* Zn2CdSn3O6 [Cm]: GGA-PBEsol calculated bandgap energy 1.15 eV
* wurtzite boron nitride(10-10) slab, 6.6 Å thick layer: HSEsol calculated bandgap energy 5.55 eV; vs experiment: bulk BN (phase not stated): band gap 5.8 eV (298 K)
* Ti3SrBa2O9 [Cmmm]: GGA-PBEsol calculated bandgap energy 1.79 eV
* CdHg2Te3 [C2]: PBE0@PBE (remark: doubtful: the k-points may have missed a band edge, or a crossing of bands) calculated bandgap energy 1.36 eV
* SnGe4Se2Te3 [Cm]: HSE06@PBE calculated bandgap energy 0.30 eV
* ordered Sn0.125Si0.375Ge0.5 [P-43m]: HSE03 calculated bandgap energy 0.64 eV
* GeBiSbTe4 [R3m], isolated sheet, 2L: r²SCAN+rVV10 (remark: doubtful: so small a gap may close between the k-points) calculated bandgap energy 0.07 eV; vs experiment: bulk GeBiSbTe4 (trigonal, R-3m): band gap 0.2 eV
* alpha-Ga2O3 [R-3c], (0001) surface, 13.5 Å film: rev-vdW-DF2 calculated bandgap energy 2.81 eV; vs experiment: bulk Ga2O3 (α, corundum, R-3c): band gap 5.1 eV
* AlFeF5(100) slab [Immm], 9.0 Å thick layer: GGA-PBEsol calculated bandgap energy 0.00 eV
* Zn2SSe [P3m1], (11-20) surface, 5.9 Å film: GLLB-SC calculated bandgap energy 4.26 eV
* polar orthorhombic zirconia(100) slab, 5.3 Å thick layer: HSE06@PBE (remark: doubtful: the cells may differ in a second way, such as a distortion that only some of them made, so their differences needn't come from the stated change) calculated bandgap energy 5.66 eV; vs experiment: bulk ZrO2 (P21/c): band gap 5.5 eV
* AlGa3As3P [R3m]: GW (G₀W₀@PBE) calculated bandgap energy 1.70 eV
* AuTeI(001) slab [P21/c], 14.3 Å thick layer: HSE06@PBE calculated bandgap energy 1.65 eV; vs experiment: bulk AuTeI (P21/c): optical gap 0.9 eV (approximate value, spectral reflectance)
* half-Heusler SnPtZr: r²SCAN+D3(BJ) calculated bandgap energy 1.12 eV
* 3R-molybdenum disulfide [R3m]: LDA (VWN) calculated bandgap energy 0.69 eV
* MnCuAs(100) slab [P4/nmm], 3.5 Å thick layer: GGA-PBEsol (remark: not the ground state) calculated bandgap energy 0.00 eV
* BiSbS3 [Cm], isolated sheet, 2L: PBE+D3 calculated bandgap energy 0.87 eV
* C [P43212]: GGA-PBE calculated bandgap energy 4.95 eV; vs experiment: C (phase not stated): band gap 5.47 eV (indirect)
* GeS2 [P42/nmc], sheet, 2 layers: PBE+D3(BJ) calculated bandgap energy 1.31 eV; vs experiment: bulk GeS2 (amorphous): optical gap 3.07 eV
* W2SiGe3 [Amm2], (010) surface, 7.0 Å film: GGA-PBE calculated bandgap energy 0.00 eV
* AlN [P-6m2]: PBE0@PBE calculated bandgap energy 3.64 eV; vs experiment: AlN (2H, P63mc): band gap 6.2 eV (direct)
* In4NAs3(11-20) slab [R3m], 6.1 Å thick layer: DFT-LDA calculated bandgap energy 0.40 eV
* GaAlO3 [R-3c]: HSE06@PBE calculated bandgap energy 4.77 eV; vs experiment: GaAlO3 (alloy, R-3c): band gap 6.45 eV (film, XPS energy-loss onset)
* wurtzite zinc telluride(10-10) slab [P63mc], 3.8 Å thick layer: GLLB-SC calculated bandgap energy 3.37 eV; vs experiment: ZnTe (P63mc): band gap 2.3 eV (nanostructure, micro-photoluminescence of single nanowires at room temperature)
* ordered Sn0.5Si0.5O2 [Cmmm]: HSE calculated bandgap energy 3.97 eV
* CdAg2 [Immm]: optB88-vdW calculated bandgap energy 0.00 eV
* ZrGeTe4 [Cmc21]: HSE06@PBE calculated bandgap energy 0.90 eV; vs experiment: optical gap 0.5 eV (roughly, an indirect gap, at room temperature, from a Tauc plot, on bulk flakes)
* ZnCd2S2Te [P1]: HSE06@PBE calculated bandgap energy 1.56 eV
* zinc-blende gallium phosphide(110) slab [F-43m], 3.8 Å thick layer: HSE06@PBE calculated bandgap energy 2.57 eV; vs experiment: bulk GaP (zinc blende, F-43m): band gap 2.26 eV (indirect)
* WNb(100) slab [Cmmm], 11.2 Å thick layer: GGA-PBEsol calculated bandgap energy 0.00 eV
* Al2PtIr(110) slab [P4/mmm], 8.2 Å thick layer: DFT-LDA calculated bandgap energy 0.00 eV
* ordered NiGe0.25Si0.75 [Pmm2]: DFT-LDA calculated bandgap energy 0.00 eV